Computed values

When tetragonal Ca1 O9 Sr2 Zr3 [P4/mmm, no. 123] (under an applied pressure of 4.5 GPa) is calculated with DFT-PBEsol (remark: doubtful), the hole mass (harmonic mean over directions) is 1.230 m_e.

When Pb2Si6C7Ge [P3m1] (-1.2% biaxial strain in the (0001) plane) is calculated with rev-vdW-DF2, the strain normal to the (0001) plane is 0.170 %.

We ran MACE-MPA-0 (machine-learned potential) on cubic Cd1 Ga4 O8 Zn1 [F4̄3m, no. 216] (remark: without LO-TO splitting) and found that its top optical phonon is 701 cm⁻¹.

We ran DFT-PBE on In2B2N3As [Cm] and found that its energy of formation is 0.13 eV per atom.

When rhombohedral Ge1 O6 Sn1 Zn2 [R3, no. 146] (biaxially strained by +1.2% in the (0001) plane) is calculated with PET-OMat-S (machine-learned potential), the volume is 11.3 Å³ per atom.

When monoclinic Nb3 S6 Se2 Sn1 [Pm, no. 6] is calculated with PBE+D3(BJ), the energy of formation is -0.81 eV per atom.

When a sheet of WNbS2Te2 is calculated with DFT (LDA) (remark: doubtful), the work function is 5.03 eV.

We ran DFT (r2SCAN) on orthorhombic Ge1 Pt2 Si1 [Pmc2₁, no. 26] (biaxially strained by -1.5% in the (001) plane) and found that its density of states within about 0.2 eV of the Fermi level is 0.229 states/eV per atom, its energy relative to the unstrained cell is 5.952 meV/atom and its mean in-plane stress, positive in tension is -3.981 GPa.

We ran GFN1-xTB (tight binding) on hexagonal diamond silicon [P6₃/mmc, no. 194] (uniaxially strained by +2.4% along [0001], zero transverse strain) and found that its computed smallest direct gap is 0.928 eV. Experimentally, unstrained Si (phase not stated) has a smallest direct gap of 3.4 eV (4 K).

We ran LAK on tetragonal K1 Mn1 P1 [P4/nmm, no. 129] (remark: not the ground state) and found that its density of states within about 0.2 eV of the Fermi level is 0.580 states/eV per atom, its spin polarisation near the Fermi level is 11.52 % and its largest spin moment on one atom is 3.011 μB. In the lab, it shows an ordered moment of 3.96 μB (powder, for Mn, 12 K, neutron diffraction).

When trigonal Mn1 O6 Pb1 Sr2 [P3̄m1, no. 164] is calculated with DFT-PBEsol (remark: not the ground state), the bulk modulus is 63 GPa.

When orthorhombic As2 In4 P1 Sb1 [Pmm2, no. 25] is calculated with GFN1-xTB (tight binding), the volume is 29.2 Å³ per atom.

We ran PBE+D3(BJ) on monoclinic aluminum chloride [C2/m, no. 12] (biaxially strained by +0.75% in the (001) plane) and found that its energy relative to the unstrained cell is 0.724 meV/atom and its mean in-plane stress, positive in tension is 0.686 GPa.

We ran Tersoff (force field) on rhombohedral Ge1 Si1 [R3m, no. 160] (biaxially strained by -2% in the (112̄0) plane) and found that its energy relative to the unstrained cell is 10.40 meV/atom and its mean in-plane stress, positive in tension is -4.042 GPa.

We ran DFT (r2SCAN) on a 2D slab of manganese(II) bromide (lattice fixed to that of MnCl₂) and found that its computed band gap is 2.26 eV.

When rhombohedral Ag1 Co3 Nb2 [R3̄m, no. 166] (-1% [11̄00] uniaxial strain) is calculated with DFT-PBE, the density of states within about 0.2 eV of the Fermi level is 1.552 states/eV per atom, the spin polarisation near the Fermi level is -19.24 %, the largest spin moment on one atom is 1.347 μB, the energy relative to the unstrained cell is 0.919 meV/atom and the uniaxial stress, positive in tension is -1.995 GPa.